Simulation summary

| Compound | Space group | System | Functional | Remark | Result | experimental value |
|---|---|---|---|---|---|---|
| Y3Rh9Sn3Si2 | P-62m | Lu_{Y} center, substituted fraction x = 1/6 | r2SCAN+SOC | - | D(E) averaged from about 0.4 eV below to about 0.4 eV above EF 0.272 states/eV per atom | - |
| Sc5SiSe4(1 0 0) surface | I4/m | film 12.8 angstroms in thickness | HSEsol | - | calculated band-gap energy 0.00 eV | - |
| ordered In0.875Ga0.125Sb | P-4m2 | Ge_{Sb} center (site 4 of 4), 6.25% Ge-doped | r2SCAN | - | cell length a 4.585 Å; c-axis length 25.85 Å; mean distance between the dopant and its 4 nearest neighbours 2.585 Å; relative change in volume per atom -1.399 % | - |
| In5Ga3P4As4 | Cm | Ge_{Ga} center (site 2 of 3), substituted fraction x = 1/6 | r2SCAN | - | calculated energy separation between the highest filled and lowest empty states 0.000 eV | - |
| In2SbAsS6Se2 | P1 | - | r2SCAN | - | atomic volume 28.5 Å^3/atom | - |
| BaSr3Ir2O9 | P-3m1 | - | HSE06 | - | calculated band-gap energy 0.00 eV | - |
| PdTaF6 | C2/m | - | PBEsol+DMFT | - | calculated band-gap energy 1.86 eV | - |
| Si4CGe3 | C2 | neutral Cu_{i} center, 64-atom cell, chemical potentials of the pure elements | HSE06 | doubtful: it includes the strain energy of another functional's geometry | E_f 1.91 eV | - |
| Heusler Co$_{2}$FeSi | - | Na incorporated on the Co sublattice, 1/16 substitution | HSE06 | - | substitution energy E_sub 4.57 eV | - |
| Zr2TaSe5Te | Cm | 2D sheet, number of layers: 1 | rVV10 | doubtful | vacuum work function 5.04 eV | - |
| wurtzite indium nitride | P63mc | Sb_{N} center, substituted fraction x = 1/18 | PBEsol | - | substitution energy E_sub 2.61 eV | - |
| Rb2AsOF5 | I4mm | neutral V_{Rb} center, simulation box of 36 atoms | r2SCAN | - | net μ_spin per cell 1 μ_B; maximum spin magnetic moment on a single atom 0.266 μ_B | - |
| sudovikovite (platinum diselenide) | - | - | SCAN+rVV10 | - | atomic volume 21.4 Å^3/atom | volume = 20.18 Å³/atom (diffraction) |
| Ca3Pt3NiPd2Ge6 | F222 | - | HSE12 | - | D(E) averaged from about 0.4 eV below to about 0.4 eV above EF 0.371 states/eV per atom | - |
| InSn5O3F3Br3 | P1 | dopant pair: middle | PBEsol | - | E_int of the pair (< 0 for attraction) -0.540 eV | - |
| ZnCdIn2Ga2Se4Te4 | C2 | - | r2SCAN | - | E_f -0.60 eV per atom | - |
| ZrTa4 | I4/m | Sc_{Ta} center, substituted fraction x = 1/20 | PBEsol | - | substitution energy E_sub 0.48 eV | - |
| half-Heusler LuPtSb | F-43m | (110) surface, 13.7 Å film | r2SCAN | - | vacuum work function 3.68 eV | - |
| ordered Cd0.25Zn0.75S | P-4m2 | Sb_{Zn} center (site 1 of 2), substituted fraction x = 1/12 | DD-RSH-CAM | - | calculated energy separation between the highest filled and lowest empty states 1.229 eV; net μ_spin per cell 1 μ_B; maximum spin magnetic moment on a single atom 0.300 μ_B | - |
| AlSBr | C2/m | Cd_{Al} center, substituted fraction x = 1/12 | r2SCAN | - | net μ_spin per cell 1 μ_B; maximum spin magnetic moment on a single atom 0.476 μ_B | - |
| NiCu5Al2 | P4/mmm | - | r2SCAN | - | D(E) averaged from about 0.4 eV below to about 0.4 eV above EF 0.359 states/eV per atom | - |
| Zr3Ir2NiZnAl2 | Amm2 | - | PBEsol | - | bulk modulus B 166 GPa | - |
| Ga4BNP4(0 1 0) surface | Cm | film 5.4 angstroms in thickness | HSE06 | - | calculated band-gap energy 1.12 eV | - |
| Ruddlesden–Popper Sr4Cr3O10 | - | N_{O} center (site 2 of 4), 10% N-doped | PBEsol | not the ground state | D(E) averaged from about 0.4 eV below to about 0.4 eV above EF 0.403 states/eV per atom; DOS spin polarization near EF 64.50 %; net μ_spin per cell 4.723 μ_B; maximum spin magnetic moment on a single atom 1.657 μ_B | - |